Calculated properties

* otherwise Cl-saturated Si(001)(2×1), reaction Cl* + H* → HCl(g) (recombinative desorption) at the two atoms of one dimer (Ge-Cl and Ge-H), surface supercell of 2.36 nm²: ωB97M-V//r2SCAN+rVV10 with a CCSD(T) cluster correction (remark: not checked against measurements) energy of reaction to the separated products 2.09 eV, E_rxn, adsorbed final state, no desorption 1.64 eV, product desorption energy 0.44 eV
* wurtzite ZnS alloyed with Ca at 16.7% of the cation sites, relaxed lattice parameters and positions (zero stress), one Zn40Ca8S48 SQS, no configurational averaging: DFT (r2SCAN) (remark: not checked against measurements) lattice constant a 3.933 Å, c-axis lattice constant 6.304 Å
* rhombohedral ZnInGaO4 in #160, N replacing O, RTA at 300 K, ordered model, O site with 3 Ga and 1 Zn neighbors, q = -1, defect density 1e20 cm⁻³, without phonon-carrier scattering: HSE06 (partly with r2SCAN force constants) + T-matrix and Boltzmann transport (remark: the same calculation in r2SCAN missed its lab check on dopants that give free carriers; the defect's scattering is probably a little low; the real, disordered material conducts heat much less well) 50% accumulation frequency of the lattice thermal conductivity 1.8 THz, phonon MFP at 50% thermal conductivity accumulation 170 nm
* gas-phase protolysis Ir(acac)(CO)2 + CH3OH → Ir(CH3O)(CO)2 + Hacac, Hacac: acetylacetone (enol), acac: acetylacetonate: ωB97X-D3(BJ) entropy of reaction at 298 K and 1 bar 39.6 J/(mol K), zero-point energy correction to the reaction enthalpy -1.3 kJ mol⁻¹
* isomerization of adsorbed cyclo[BBB] to adsorbed open-chain BBB on the (211) surface of iridium: RPBE//rev-vdW-DF2 (remark: no saddle, as the path falls straight to the products; the top lies below the separated reactants or products) proposed-path barrier height above the adsorbed initial state -0.01 eV
* cubic TiC in #225, random substitution of carbon by oxygen, C-site fraction 24%, overall site fraction 12.0/100: LDA on PBEsol geometries electronic density of states at the Fermi energy, N(EF) 0.33 states/(eV atom)
* gaseous Ba(NMe2)2: PBE0-D3(BJ) dipole moment 5.47 D, HOMO eigenvalue -4.59 eV, calculated H-L gap 3.42 eV, zero point energy 415.5 kJ mol⁻¹, S°_298 446 J/(mol K), harmonic frequency of the mode with the highest IR intensity 2905 cm^-1
* dissociative electron attachment to gas-phase Se(SiH3)2 producing Se(SiH3)⁻ and SiH3: CCSD(T)//ωB97X-D3(BJ) (remark: not checked against measurements) thermochemical threshold at 0 K 0.58 eV
* the gas-phase ligand exchange AlH(CH3)2 + SiH2Cl2 → AlH2(CH3) + SiHCl2CH3: CCSD(T)//ωB97X-D3(BJ) (remark: not checked against measurements) activation enthalpy at 298 K relative to the separated reactants on the singlet surface 70.1 kJ mol⁻¹
* gas-phase reaction RuO4 + Si(OH)2(OSiH3)2 → RuO3(OSi(OH)(OSiH3)2)(OH), second reactant: a molecular model of a geminal silanol; surface modeled: silica: transition-state theory with Eckart tunneling on PW6B95-D3(BJ)//ωB97X-D3(BJ) (remark: not checked against measurements) log₁₀[k∞(100 °C)/(cm³ molec⁻¹ s⁻¹)] -31.1, log₁₀[k∞(200 °C)/(cm³ molec⁻¹ s⁻¹)] -27.8, log₁₀[k∞(300 °C)/(cm³ molec⁻¹ s⁻¹)] -25.5, log₁₀[k∞(400 °C)/(cm³ molec⁻¹ s⁻¹)] -24.0
* cubic C in #227, substitutional Ni atom, total magnetic moment 3 μB for q = -1 and 2 μB for q = -2: DFT (r2SCAN) generalized coordinate change ΔQ, charge states -1/-2 0.92 amu^½ Å, ΔR_max between charge states -1 and -2 0.10 Å
* cubic TiN in #225, [1-10] shear on (110) at fixed hydrostatic p = 8 GPa, other σij relaxed, σ and ε taken with respect to the unsheared state at p: DFT (r2SCAN) (remark: not checked against measurements; approximate; only a few wavevectors were tested) ideal strength (true stress, limited by phonon instability) 30.9 GPa, engineering shear strain γ at first instability 13.4 %
* vacuum-separated HfO2 (001) slab containing 6 cation layers and constructed from the monoclinic structure (space group P21/c), H2O coverage of 3 per 26 Å² on each side: r2SCAN on r2SCAN+rVV10 geometries (remark: not checked against measurements; some molecules are loosely bound and turn easily; sensitive to the arrangement of H) abs. face-to-face vacuum-level offset 0.00 eV
* lithium–arsenic neutral-atom pair in isolation, lowest-energy electronic solution found: scalar-relativistic r2SCAN highest occupied orbital eigenvalue εH at 0.35 Å -8.32 eV, highest occupied orbital eigenvalue εH at 0.4 Å -8.13 eV, highest occupied orbital eigenvalue εH at 0.45 Å -7.86 eV, highest occupied orbital eigenvalue εH at 0.5 Å -7.57 eV, highest occupied orbital eigenvalue εH at 0.6 Å -7.14 eV, highest occupied orbital eigenvalue εH at 0.7 Å -6.86 eV
* cubic CaF2 in #225, Ta interstitial defect: DD-RSH-CAM (remark: a lower state may be missing; spin-orbit coupling matters here, and is left out; less sure for a partly filled d or f shell; the host's gap may be too wide; this method missed its lab check) (0/+) donor level above the valence band 11.05 eV, (0/+) donor level below the conduction band 2.29 eV, (-/0) acceptor level above the valence band 11.35 eV, (-/0) acceptor level below the conduction band 2.00 eV
* one Pb atom on free-standing pristine monolayer 1H-WSe2: RPBE on r2SCAN+rVV10 geometries (remark: the same calculation in r2SCAN+rVV10 missed its lab check) binding energy at the global-minimum site with respect to the free atom, positive if bound 0.42 eV, energy at the top of the pass-through barrier, relative to the atom far from the sheet 6.34 eV
* MgAl2O4 spinel in Fd-3m, interstitial Cl: DFT (r2SCAN) QTAIM charge of the Cl atom with the defect in the +2 charge state 0.39 e, QTAIM charge of the Cl atom with the defect in the +1 charge state 0.11 e
* subsurface O migration toward the (110) surface of Rh, 1.6 O/nm², most stable site at 2.15–4.3 Å depth → most stable site at depth ≤ 2.15 Å: rev-vdW-DF2 overall activation barrier Ea (not ZPE-corrected) 1.02 eV, ΔZPE‡ -0.05 eV, rate prefactor ν at 300 °C 1.1e+13 s⁻¹
* rupture of the Si–N linkage of the Si(NH2)2-NH moiety in a ring-shaped silicon nitride model cluster, Si(NH2)2NH(SiH2NH)2, by the OH⁻ ion in water, 3 additional explicit water molecules, 1 M etchant, associative mechanism: B3LYP-D4/C-PCM (remark: this method missed its lab check; ωB97M-V's Si-N barriers are far below those from measured etch rates) G(top) − G(bottom) at 25 °C for the two points that set the ωB97M-V barrier 76.2 kJ mol⁻¹
* formation of the WO⁺/NH2⁻ ion pair in electron collisions with free WO(NH2) molecules: CCSD(T)//ωB97X-D3(BJ) (remark: not checked against measurements) thermochemical threshold at 0 K 11.00 eV
* MgO, Cl–vacancy complex (Cl_{O}–V_{O}), in the energetically most favorable arrangement on its migration route: DFT (PBEsol) (remark: a rival form or path lies close; not checked against measurements) lowest eigenvalue of the elastic dipole tensor in charge state +3, with the Fermi level at the VBM (positive for lattice expansion) 22.0 eV, intermediate principal value of the elastic dipole tensor (positive = expansive) for charge state +3, Fermi level at the VBM 22.6 eV, largest principal elastic dipole component, q = +3, Fermi level referenced to and set at the VBM (positive sign for lattice dilation) 25.6 eV
* monoclinic Ga2O3 (β phase, C2/m) with a substitutional F density of 6.3×10²⁰/cm³ (1.11% of the O lattice sites), charge-neutral periodic doping, site bonded to 3 gallium atoms (1 tetrahedral), cell fixed to the undoped r2SCAN lattice, dopant site symmetry m, no spin-orbit interaction: DFT (r2SCAN) (remark: the same calculation in HSE06 missed its lab check; another form is close in energy, and other methods may prefer it) calculated Δ(EC − EV) on doping for the host-like band edges -0.041 eV
* conversion of Ta(NH)Br2* + H* to Ta(NH)Br* + HBr* on the N termination of ε-TaN(10-11): harmonic transition-state theory on rev-vdW-DF2 (remark: this method missed its lab check on barriers; a much lower path may exist; only an estimate, as no saddle converged) log10 of the forward rate constant in s⁻¹ at 200 °C, per site at unit coverages -25.6, log10 of the forward rate constant in s⁻¹ at 300 °C, per site at unit coverages -18.5, log10 of the forward rate constant in s⁻¹ at 400 °C, per site at unit coverages -13.5, log10 of the reverse reaction rate per site in s⁻¹ at unit coverages and 300 °C 3.3
* the aqueous half-reaction [VOF2(HF)2(H2O)]⁺ + e⁻ ⇌ [VF4(H2O)2]: PBE0-D3(BJ)/SMD//B3LYP-D4 with no outer waters and a literature proton hydration energy (remark: the same calculation in ωB97M-V/SMD missed its lab check; the method's mean absolute error on like measurements is 0.38 V) standard electrode potential relative to the standard hydrogen electrode (SHE) 2.81 V
* amorphous Si3N4 with 4.3 NH2 and 4.3 NH per nm², methanesulfonic acid adsorbed, 1.16 nm² cell: optB88-vdW//r2SCAN+rVV10 (remark: not checked against measurements; one patch of a glass that a learned potential made; the slab has a lower form) molecular E_ads, negative for exothermic adsorption -1.09 eV
* Ti2PbC in P63/mmc: DFT (PBEsol) a 3.1872 Å, c lattice constant 13.8278 Å [lab value: a = 3.2 Å (powder)]
* w-Al0.583Sc0.208Y0.208N with a 180° domain wall on (11-20), armchair IDB, one random alloy configuration, 240 sites: r2SCAN+rVV10 (remark: not checked against measurements) domain wall formation energy per unit area 181 mJ/m², mean Eb for domain wall motion by one step, wall kept flat 134 mJ/m²
* diffusion of the Ir self-interstitial along the coincidence interface of IrAl(110) with Ta-terminated WC-type TaN(0001), 9:16 coincidence cell, rotation angle 5.9°, TaN strained by -0.4% and -4.2%: DFT (PBEsol) (remark: the same calculation in r2SCAN missed its lab check; an idealized interface) segregation energy referenced to the identical defect in bulk IrAl (negative values favor segregation) -3.72 eV
* the gas-phase dissociative electron attachment e⁻ + MoCp2Br → MoCpBr⁻ + Cp: PBE0-D3(BJ)//ωB97X-D3(BJ) (remark: not checked against measurements) thermochemical threshold at 0 K 2.76 eV
* gas-phase ion-pair formation e⁻ + ZnMe(SH) → Zn(SH)⁻ + CH3⁺ + e⁻: r2SCAN-D4//ωB97X-D3(BJ) (remark: not checked against measurements) thermochemical threshold at 0 K 11.43 eV
* HfO2/SiO2 gate stack on Si0.75Ge0.25(001) biaxially strained to Si, O atom (bonded to 1 Si at 1.66 Å and 1 P at 1.66 Å with an angle of 152°; bonded to the added P; 0.1 Å into the Si0.75Ge0.25 from the Si0.75Ge0.25/SiO2 interface at the channel's upper face) at a Si dangling bond (backed by one Ge, one O and one Si) with P in place of the Si (charge 0; 0.5 Å into the Si0.75Ge0.25 from the Si0.75Ge0.25/SiO2 interface at the channel's upper face) in a stack: r2SCAN ΔSCF on HSE06 geometries (remark: atoms' shifts narrowly missed their lab check; one small model of the interface; the alloy is an ordered stand-in; includes this model's interface dipole) shift in the oxygen 1s binding energy from its average in the interior of the amorphous SiO2 on the channel's upper face in the structure without the defect -0.89 eV
* gaseous Ta(NEt)H3: PBE0-D3(BJ) Ta-N internuclear separation (center-ligand) 1.733 Å, Ta-H internuclear separation (center-ligand) 1.780 Å, IAO atomic charge at the Ta centre 1.16 e, QTAIM charge on the central Ta 2.24 e